B2 PdAl, Sc dopant on an Al site, 1 in 16 / PBEsol / lattice constant a: 3.058 Å / mean distance from the doped site to its 8 nearest neighbours: 2.706 Å / change in volume per atom: 1.495 %
MnP-type tungsten monophosphide [Pnma] / PBEsol / lattice constant a: 5.692 Å / lattice constant b: 3.228 Å / lattice constant c: 6.229 Å / density: 12.47 g/cm³ / mean distance to the nearest neighbour: 2.457 Å / shortest distance between two atoms: 2.457 Å [experimental value: a = 5.722, b = 3.243, c = 6.211 Å (MnP-type orthorhombic, 300 K, Pnma setting, powder X-ray diffraction, on the paper's own axes), density 12.365 g/cm³ (X-ray)]
PtMnSb [F$\bar{4}$3m] / PBEsol / lattice constant a: 6.141 Å / density: 10.66 g/cm³ / mean distance to the nearest neighbour: 2.659 Å / shortest distance between two atoms: 2.659 Å [experimental value: a = 6.2 Å (C1_b half-Heusler), density 10.38 g/cm³ (C1b, slowly cooled from 850 C, ordered)]
TiGeSi [C2/c] / PBE / lattice constant a: 4.936 Å / lattice constant b: 8.471 Å / lattice constant c: 4.996 Å / density: 5.430 g/cm³ / mean distance to the nearest neighbour: 2.589 Å / β of the conventional cell: 119.5 °
Ti$_5$Hf$_2$N$_7$ [P$\bar{1}$] / r2SCAN / lattice constant a: 3.064 Å / lattice constant b: 6.868 Å / lattice constant c: 7.514 Å
AlGaO$_3$ [R$\bar{3}$] / PBE / lattice constant a: 4.932 Å / lattice constant c: 13.41 Å / density: 5.104 g/cm³ / mean distance to the nearest neighbour: 1.899 Å / mean distance from Al to its 6 nearest neighbours: 1.933 Å
CdZnIn4O8 [I-4m2] / r2SCAN / lattice constant a: 6.429 Å / lattice constant c: 9.090 Å
W3MoB8 [P3m1] / PBE / lattice constant a: 3.019 Å / lattice constant c: 14.05 Å
YMg$_2$B$_6$ [P2/m] / PBEsol / lattice constant a: 3.151 Å / lattice constant b: 3.653 Å / lattice constant c: 8.239 Å
Mo$_4$S$_2$Se$_3$Te$_3$ [P3m1] / r²SCAN+rVV10 / lattice constant a: 3.355 Å / lattice constant c: 26.69 Å
Y$_2$Sc$_3$N$_5$ [I4/mmm] / PBE / lattice constant a: 3.328 Å / lattice constant c: 23.31 Å
MoTaS$_4$ [P$\bar{6}$m2], Cr dopant on a Mo site, under +1% of biaxial strain in the (0001) plane, 1 in 4 / PBE+D3(BJ) (remark: doubtful) / lattice constant a: 3.260 Å / lattice constant c: 11.94 Å / mean distance from the doped site to its 6 nearest neighbours: 2.351 Å / change in volume per atom: -0.378 %
AlScY$_2$O$_6$ [R$\bar{3}$] / r2SCAN / lattice constant a: 5.482 Å / lattice constant c: 13.08 Å
ZnCdTe$_2$ [P3m1] / PBE / lattice constant a: 4.511 Å / lattice constant c: 7.464 Å / density: 5.467 g/cm³ / mean distance to the nearest neighbour: 2.731 Å / shortest distance between two atoms: 2.683 Å
BiSbSe$_2$Te [R3m] / r²SCAN+D3(BJ) / lattice constant a: 4.174 Å / lattice constant c: 29.61 Å / density: 6.873 g/cm³ / mean distance to the nearest neighbour: 2.900 Å / mean spacing of the layers: 9.870 Å [experimental value: a = 4.16, c = 29.41 Å (powder XRD of crushed crystals)]
MoW$_2$Nb [C2/m] / PBE / lattice constant a: 5.533 Å / lattice constant b: 9.085 Å / lattice constant c: 2.776 Å
NbTaK$_2$O$_6$ [R3m], Hf dopant on a Nb site, 1 in 4 / PBE / lattice constant a: 5.738 Å / lattice constant c: 14.08 Å / mean distance from the doped site to its 6 nearest neighbours: 2.090 Å / change in volume per atom: 1.112 %
SnInAg$_6$ [P4/mmm] / r2SCAN / lattice constant a: 5.905 Å / lattice constant c: 4.271 Å
Ag$_2$Se (disilver selenide) [P2$_1$2$_1$2$_1$], As dopant on a Se site, 1 in 8 / PBEsol / lattice constant a: 4.489 Å / lattice constant b: 6.920 Å / lattice constant c: 7.313 Å / mean distance from the doped site to its 6 nearest neighbours: 2.647 Å / change in volume per atom: -0.670 %
Pt$_2$SSe$_2$Te [Pm] / PBE+D3(BJ) / lattice constant a: 4.927 Å / lattice constant b: 3.795 Å / lattice constant c: 6.562 Å
W$_6$Ta [Fmmm] / r2SCAN / lattice constant a: 3.182 Å / lattice constant b: 4.507 Å / lattice constant c: 31.52 Å / density: 18.87 g/cm³ / mean distance to the nearest neighbour: 2.737 Å / shortest distance between two atoms: 2.731 Å
Sn$_2$SiGe$_3$ [P3m1], Ga dopant on a Sn site (next to 4 Ge), 1 in 8 / PBE / lattice constant a: 4.209 Å / lattice constant c: 10.43 Å / mean distance from the doped site to its 4 nearest neighbours: 2.488 Å / change in volume per atom: -1.985 %
ZnCdMgO$_3$ [Cm] / r2SCAN / lattice constant a: 12.30 Å / lattice constant b: 3.344 Å / lattice constant c: 7.886 Å / density: 5.263 g/cm³ / mean distance to the nearest neighbour: 2.003 Å / β of the conventional cell: 103.4 °
MoSiC2 [P3m1], Nb substituting for Mo (site 1 of 2), 1 in 8 / PBEsol / lattice constant a: 3.097 Å / lattice constant c: 11.01 Å / mean distance from the doped site to its 4 nearest neighbours: 2.094 Å / change in volume per atom: 0.573 %